First-principles data

YPt2GaGe (Cmme), spin-unpolarized by r²SCAN → volume 18.3 Å^3/atom
Tl2PbO2 (Pnma) by r²SCAN+rVV10 → volume 22.1 Å^3/atom
Li3RhH4 (Cmcm) by r²SCAN → volume 9.2 Å^3/atom
ThVGe (P4/nmm) by r²SCAN → volume 21.6 Å^3/atom
PaSnSb (P4/nmm) by r²SCAN+rVV10 → volume 26.8 Å^3/atom
CoO(OH) (Cmc2_1), spin-unpolarized by r²SCAN+U → volume 7.9 Å^3/atom; vs measured: CoO(OH) (P63/mmc): volume = 7.77 Å³/atom (diffraction)
NaCaSbO4 (P2/m) by r²SCAN → volume 12.7 Å^3/atom
V4AlGeC2 (P-6m2) by r²SCAN → volume 11.8 Å^3/atom